Simulation summary

1. V3Re4Si in Pmmm, #47: MACE-MPA-0 (machine-learned potential) lowest q = 0 optical phonon frequency ν_opt (minus sign if imaginary) 87.96 cm-1
2. MnAl2TiO6 in R3, -0.5% biaxial strain in the (0001) plane: r2SCAN meta-GGA (remark: not the ground state) largest atomic spin magnetic moment 4.205 μ_B, total energy per atom referenced to zero strain 0.745 meV/atom, average in-plane stress (tensile positive) -2.532 GPa
3. C10H4F2O2Te in Pnma, #62: HSE06+D3 density ρ 2.241 g/cm³, ⟨d_NN⟩ 1.274 angstrom, cell length a 20.28 angstrom, cell parameter along the b axis 11.30 angstrom, unit cell dimension c 4.159 angstrom, mean distance between the tellurium site and the 2 closest atoms 2.042 angstrom
4. C34H16 in P21/c: HSE06+D3 cell length a 11.52 angstrom, cell parameter along the b axis 5.158 angstrom, unit cell dimension c 15.71 angstrom, density ρ 1.511 g/cm³, ⟨d_NN⟩ 1.197 angstrom, lattice angle β of the conventional cell 89.69 °
5. calcium orthostannate (Ca2SnO4) in Pbam, #55, +3% biaxial strain in the (100) plane, other dimensions held: PBEsol+D3(BJ) calculated direct band gap 2.501 eV; vs measured: unstrained Ca2SnO4 (Pbam): band gap = 5.05 eV
6. Ti2TaMoRh2 in P4mm, #99, on the lattice of Ti2TaMoCu2: PET-OMat-S (machine-learned potential) bulk elastic modulus 206 GPa
7. Nb6FeBi2 in P-62m: r2SCAN+rVV10 E_f 0.1 eV/atom
8. Mo2TiVSe8 in Pmm2, #25: HSE06+D3(BJ) calculated E_g 0.0 eV
9. Ti3VN4 in Cmmm, #65: PET-OMAD-S (machine-learned potential) (remark: without LO-TO splitting) highest-frequency Γ mode without LO–TO splitting 626 cm-1
10. NaCaLuF6 in P3, #143: PBE0-1/3 calculated E_g 11.6 eV
11. Mo2NiPt in Pmm2, #25: HSE06 hybrid DFT density of states within about 0.2 eV of the Fermi energy 0.511 states/eV per atom, Fermi-surface average of v_F 5.005 10⁵ m/s
12. Ta7Co6 mu phase, +1% uniaxial strain along [0001]: PET-MAD-S 1.6 (machine-learned potential) volume 14 Å^3/atom
13. Ni5CuAl4 in P4/mmm, #123: HSE06 hybrid DFT bulk elastic modulus 171 GPa
14. C2F6Se in P21/m, #11, at 4.5 GPa: r2SCAN0 calculated E_g 5.4 eV
15. HfSnSe2Te2 in Cm: rVV10 density of states within about 0.2 eV of the Fermi energy 0.415 states/eV per atom, G_Hill 11.10 GPa, aggregate Young's modulus Y (VRH) 29.62 GPa, Poisson's ratio (Voigt–Reuss–Hill average) 0.334
16. copper aluminum sulfide (CuAlS2) in R3m, #160: HSE06 hybrid DFT calculated direct band gap 2.911 eV, median of the energy distribution of optical transitions 7.324 eV; vs measured: CuAlS2 (I-42d): band gap = 3.5 eV (optical absorption and thermoreflectance)